YFeSi (P4/nmm): theory against experiment

### Lattice constant c
| source | value | notes |
|---|---|---|
| PBEsol | 6.463 Å | calculated |
| r2SCAN | 6.46 Å | calculated |
| lab | 6.8 Å | powder |